First-principles data

crystal, space group, method, remark, result, observed
magnesium molybdate, Amm2, DFT-HSE06, -, calculated minimum vertical gap between the valence and conduction bands 5.90 eV; density 1.85 g/cc; formation energy with respect to competing phases 93 meV per atom, "MgMoO4 (C2/m): band gap 4.97 eV (single crystal, optical absorption edge)"
NiMn2WO6, R3, r2SCAN+U, -, calculated minimum vertical gap between the valence and conduction bands 2.29 eV, -
LiAlSi2N4, Pc, DFT-HSE06, -, calculated minimum vertical gap between the valence and conduction bands 6.34 eV; density 3.14 g/cc; formation energy with respect to competing phases 1 meV per atom, -
CsAu2P, I41/amd, DFT-HSE06, -, calculated minimum vertical gap between the valence and conduction bands 1.79 eV, -
barium metasilicate, Cmc2_1, PBE0, -, calculated minimum vertical gap between the valence and conduction bands 6.50 eV; density 4.36 g/cc; formation energy with respect to competing phases 32 meV per atom, BaSiO3 (monoclinic): density 4.4 g/cm³
Cu2TaPN4, I-4, DFT-HSE06, -, calculated minimum vertical gap between the valence and conduction bands 2.64 eV, -
Cs2TiSn3O9, P6_3/m, r2SCANh, -, calculated minimum vertical gap between the valence and conduction bands 3.61 eV; calculated E_gap with SO coupling 3.54 eV; density 5.09 g/cc; formation energy with respect to competing phases 178 meV per atom, -
LuHCl2, P63/mmc, DFT-HSE06, -, calculated minimum vertical gap between the valence and conduction bands 5.62 eV; density 4.81 g/cc, -
Cu3MoO6, P1, DFT-HSE06, -, calculated minimum vertical gap between the valence and conduction bands 2.89 eV, -
potassium aurate, Cmcm, DFT-PBE, -, calculated minimum vertical gap between the valence and conduction bands 1.90 eV, -
TlAlTi2O6, Immm, r2SCAN+rVV10, -, calculated minimum vertical gap between the valence and conduction bands 3.30 eV, -
LiNbO3-type LiReO3, -, DFT-HSE06, -, calculated minimum vertical gap between the valence and conduction bands 0.79 eV, -
Cs3MnF7, P4/mbm, r2SCAN+U, -, calculated minimum vertical gap between the valence and conduction bands 2.61 eV, -
Tl2HgSnSe4, I-42m, HSEsol, -, calculated minimum vertical gap between the valence and conduction bands 0.99 eV; density 7.89 g/cc; formation energy with respect to competing phases -12 meV per atom, "band gap 1.26 eV, density 7.7871 g/cm³ (tetragonal, X-ray density)"
Rb2CrCl5, P4/mmm, r2SCAN+U, -, calculated minimum vertical gap between the valence and conduction bands 1.93 eV, -
sodium hexafluorostannate, P4_2/mnm, DFT-HSE06, -, calculated minimum vertical gap between the valence and conduction bands 7.67 eV, -
rubidium hexachloroantimonate(V), C2/c, DFT-PBE, -, calculated minimum vertical gap between the valence and conduction bands 1.91 eV, -
Li2HgO2, R-3m, DFT-r2SCAN, -, calculated minimum vertical gap between the valence and conduction bands 2.94 eV, -
RbAg2BS3, Pmmn, DFT-HSE06, -, calculated minimum vertical gap between the valence and conduction bands 2.08 eV, -
CaAl2ThO6, I-42m, DFT-r2SCAN, -, calculated minimum vertical gap between the valence and conduction bands 4.78 eV, -
AgSn2IrS6, C2/m, DFT-HSE06, -, calculated minimum vertical gap between the valence and conduction bands 1.41 eV, -
BaTaPN4, I-4, DFT-HSE06, -, calculated minimum vertical gap between the valence and conduction bands 3.95 eV, -
BaZn2Sb2, Pnma, HSEsol, -, calculated minimum vertical gap between the valence and conduction bands 0.27 eV; density 6.31 g/cc; formation energy with respect to competing phases -68 meV per atom, -
Rb3Mn2Br7, I4/mmm, DFT-r2SCAN, -, calculated minimum vertical gap between the valence and conduction bands 3.53 eV, -
TmCuS2, Pnma, DFT-HSE06, 4f levels left out, calculated minimum vertical gap between the valence and conduction bands 2.75 eV, -
Mg2SeS, R-3m, HSEsol, -, calculated minimum vertical gap between the valence and conduction bands 3.73 eV; density 3.57 g/cc; formation energy with respect to competing phases 12 meV per atom, -
(H3O)MgAlF6, Ima2, r2SCAN+rVV10, -, calculated minimum vertical gap between the valence and conduction bands 7.99 eV, -
BaCu2SiSe4, Ama2, HSEsol, -, calculated minimum vertical gap between the valence and conduction bands 2.56 eV; density 5.27 g/cc; formation energy with respect to competing phases -31 meV per atom, "BaCu2SiSe4 (P3221): band gap 2.62 eV (powder); BaCu2SiSe4 (trigonal): density 5.281 g/cm³ (single crystal, calculated from X-ray cell)"
K2PtO2, Immm, DFT-r2SCAN, -, calculated minimum vertical gap between the valence and conduction bands 2.29 eV, -
Cs2Sn2O3, R-3m, DFT-HSE06, -, calculated minimum vertical gap between the valence and conduction bands 1.58 eV, -
Rb2Ti3Ru3Te6, P-6, DFT-HSE06, -, calculated minimum vertical gap between the valence and conduction bands 0.64 eV, -
NaSi2BO6, C2, DFT-HSE06, -, calculated minimum vertical gap between the valence and conduction bands 7.37 eV, -